Within GGA-PBEsol, BAlSb2 (P3m1) (remark: without LO-TO splitting) is found to have a highest zone-center phonon of 540 cm-1. Within PET-OMat-S (machine-learned potential), AgCuSn (I4/mmm) (remark: without LO-TO splitting) is found to have a highest zone-center phonon of 177 cm-1. Within r²SCAN, In2PAs (P-4m2) (remark: without LO-TO splitting) is found to have a highest zone-center phonon of 298 cm-1. Pb2CuIn (P4/mmm) was studied in GGA-PBEsol (remark: without LO-TO splitting), where its highest zone-center phonon equals 121 cm-1. InAlO3 (Pm-3m) was studied in SevenNet-l3i5 (machine-learned potential) (remark: without LO-TO splitting), where its highest zone-center phonon equals 813 cm-1. Al4SbAs3 (P-43m) was studied in GGA-PBEsol (remark: without LO-TO splitting), where its highest zone-center phonon equals 382 cm-1. Within GGA-PBEsol, In2SbAs (P-4m2) (remark: without LO-TO splitting) is found to have a highest zone-center phonon of 196 cm-1. Within MACE-MPA-0 (machine-learned potential), CoNiCu2 (R-3m) (remark: without LO-TO splitting) is found to have a highest zone-center phonon of 252 cm-1. Within GGA-PBE, B32 LiIn (remark: without LO-TO splitting) is found to have a highest zone-center phonon of 266 cm-1. MnSe (P63/mmc) ((10-10) biaxial strain, ε = +0.5%) was studied in GGA-PBEsol (remark: without LO-TO splitting), where its highest zone-center phonon equals 194 cm-1. Ge3Si (P-4m2) ((100) biaxial strain, ε = -2%) was studied in DFT-LDA (remark: without LO-TO splitting), where its highest zone-center phonon equals 417 cm-1. Within Stillinger-Weber (force field), Zn7SSe6 (Imm2) (remark: without LO-TO splitting) is found to have a highest zone-center phonon of 435 cm-1. Within GGA-PBE, CoTi (Pm-3m) (on the lattice of CoFe) (remark: without LO-TO splitting) is found to have a highest zone-center phonon of 288 cm-1. Within GGA-PBEsol, K5Cl4I (R-3m) (at 4 GPa) (remark: without LO-TO splitting) is found to have a highest zone-center phonon of 228 cm-1. Sn5C3 (P-43m) was studied in PET-MAD-S 1.6 (machine-learned potential) (remark: without LO-TO splitting), where its highest zone-center phonon equals 501 cm-1. TiW (Cmmm) (+1.6% biaxial strain in the (010) plane, other dimensions held) was studied in MACE-MPA-0 (machine-learned potential) (remark: without LO-TO splitting), where its highest zone-center phonon equals 193 cm-1. Within DFT-LDA, tetragonal KNbO3 (remark: without LO-TO splitting) is found to have a highest zone-center phonon of 569 cm-1. Experiment gives KNbO3 (orthorhombic perovskite, Amm2) a highest zone-centre phonon of 600 cm⁻¹ (ceramic, 300 K, Raman). Within GFN1-xTB (tight binding), Ga2AlP3 (P3m1) (+2.4% biaxial strain in (0001), no Poisson relaxation) (remark: without LO-TO splitting) is found to have a highest zone-center phonon of 385 cm-1. Within SevenNet-0 (machine-learned potential), B2 CoGa ((110) biaxial strain, ε = +3%) (remark: without LO-TO splitting) is found to have a highest zone-center phonon of 207 cm-1. 2H-GaAs was studied in DFT-LDA (remark: without LO-TO splitting), where its highest zone-center phonon equals 275 cm-1. As measured, GaAs (P63mc) has a highest zone-centre phonon of 267 cm⁻¹ (nanostructure, Raman scattering at room temperature). Within GGA-PBE, Al4PAs2Sb (Pm) (remark: without LO-TO splitting) is found to have a highest zone-center phonon of 392 cm-1. Within GGA-PBEsol, MgAl3 (Cmmm) (remark: without LO-TO splitting) is found to have a highest zone-center phonon of 328 cm-1. ferroelectric LiNbO3 ([11-20] axis strained uniaxially by +2.4%) was studied in SevenNet-0 (machine-learned potential) (remark: without LO-TO splitting), where its highest zone-center phonon equals 837 cm-1. Measurements on unstrained LiNbO3 (R-3) find a highest zone-centre phonon of 738 cm⁻¹ (powder, Raman scattering). Within r²SCAN, tetragonal ZrO2 (at 3 GPa) (remark: without LO-TO splitting) is found to have a highest zone-center phonon of 662 cm-1. In the lab, ZrO2 (tetragonal, P42/nmc) at ambient pressure shows a highest zone-centre phonon of 648 cm⁻¹ (powder, Raman spectroscopy). Within PET-OMat-S (machine-learned potential), Sc7GaN8 (R-3m) (remark: without LO-TO splitting) is found to have a highest zone-center phonon of 644 cm-1. Within revPBE+D3(BJ), ZnSnN2 (P3m1) (remark: without LO-TO splitting) is found to have a highest zone-center phonon of 604 cm-1. Within SevenNet-0 (machine-learned potential), α-LiAlO2 (remark: without LO-TO splitting) is found to have a highest zone-center phonon of 665 cm-1. rock-salt RbCl (Fm-3m) (at 1 GPa) was studied in PET-OMat-S (machine-learned potential) (remark: without LO-TO splitting), where its highest zone-center phonon equals 118 cm-1. Measurements on RbCl (Fm-3m) find a highest zone-centre phonon of 118 cm⁻¹ (film, far-infrared transmission). InGaPAs (R3m) was studied in GFN1-xTB (tight binding) (remark: without LO-TO splitting), where its highest zone-center phonon equals 320 cm-1. Within GGA-PBEsol, CaPd5 (P6/mmm) (-1.6% biaxial strain in the (0001) plane) (remark: without LO-TO splitting) is found to have a highest zone-center phonon of 306 cm-1. Within PET-OMat-S (machine-learned potential), TiPtAl2 (Fm-3m) (remark: without LO-TO splitting) is found to have a highest zone-center phonon of 317 cm-1. Within PET-MAD-S 1.6 (machine-learned potential), ZrSi5N8 (I-4) (using the GeSi5N8 cell parameters) (remark: without LO-TO splitting) is found to have a highest zone-center phonon of 1081 cm-1.